{"compound": "ScNi3As2", "space_group": "C2/m", "method": "LDA", "calculated E_gap [eV]": 0.00}
{"compound": "BaAg2O2", "space_group": "I41/amd", "method": "HSE06", "calculated E_gap [eV]": 3.07}
{"compound": "HgAs2O6", "space_group": "P-31m", "method": "HSE06", "calculated E_gap [eV]": 2.60}
{"compound": "Ca16RuSi7O32", "space_group": "Cm", "method": "r2SCAN0", "calculated E_gap [eV]": 3.66}
{"compound": "AgCuCdSiSe4", "space_group": "Pc", "method": "HSE06", "calculated E_gap [eV]": 1.50}
{"compound": "Ti3Sn7O20", "space_group": "Cmmm", "method": "HSE06", "calculated E_gap [eV]": 3.70}
{"compound": "TiSn2O6", "space_group": "Cmmm", "method": "r²SCAN", "calculated E_gap [eV]": 2.22}
{"compound": "PbBi2Po2S2", "space_group": "R-3m", "method": "HSE06", "calculated E_gap [eV]": 0.52}
{"compound": "ZnInAsTe", "space_group": "R3m", "method": "an optimally tuned hybrid with spin-orbit coupling", "calculated E_gap [eV]": 0.99}
{"compound": "β-Zr2N2S", "method": "r²SCAN", "calculated E_gap [eV]": 0.89, "observed": "Zr2N2S (P63/mmc): optical gap = 2.9 eV (film, nanostructure, 99 nm, ellipsometry)"}
{"compound": "Pb31RuSe32", "space_group": "Fmm2", "method": "HSE06", "calculated E_gap [eV]": 0.42}
{"compound": "Ca7BeMo8O32", "space_group": "P1", "method": "r²SCAN", "calculated E_gap [eV]": 3.58}